Within SevenNet-l3i5 (machine-learned potential), orthorhombic PdS2 (Pnnm) (+1.2% biaxial strain in the (100) plane) is found to have a volume of 18.3 Å³ per atom. In experiments on unstrained PdS2 (Pbca), the volume is 18.99 Å³/atom (diffraction). tetragonal FeZn (P4/mmm) was studied in GGA-PBEsol, where its magnetic moment equals 1.15 μB per atom.